When ZrSe2S in P21/m is calculated with HSE, the calculated band gap is 1.28 eV.
We ran r²SCAN on monoclinic InAsTe3 in #14 and found that its calculated band gap is 0.00 eV.
When K3GdBr6 in C2 is calculated with HSE, the calculated band gap is 5.55 eV.
We ran r²SCANh on orthorhombic MnSn7O16 in #71 and found that its calculated band gap is 2.83 eV. Experiment gives Sn0.875Mn0.125O2 (rutile (cassiterite), P42/mnm) an optical gap of 3.55 eV (doped, film, 300 K, optical absorption).
We ran r²SCAN+rVV10 on monoclinic NaAlMo2O8 in #15 and found that its calculated band gap is 4.23 eV. Experimentally, NaAlMo2O8 (C2/c) has an optical gap of 4.5 eV (monoclinic, ceramic, diffuse reflectance).
We ran r²SCAN on rhombohedral Sr24Ca7MnO32 in #160 and found that its calculated band gap is 3.00 eV.
We ran DD-RSH-CAM with spin-orbit coupling on Sb2Si3O9 in P63/m and found that its calculated band gap is 6.97 eV.
When Li2Ba2Zn15 in R-3m is calculated with r²SCAN+rVV10, the calculated band gap is 0.00 eV.
We ran HSE on cubic NaBaAlH6 in #216 and found that its calculated band gap is 3.80 eV.
We ran r²SCAN on Bi15V16SbO64 in I-4m2 and found that its calculated band gap is 2.64 eV.
We ran HSE06+D3 on HgCd2S3 in Cc and found that its calculated band gap is 1.57 eV.
We ran DD-r²SCANH with spin-orbit coupling on monoclinic ordered CuGaTe0.5Se1.5 in #5 and found that its calculated band gap is 1.15 eV.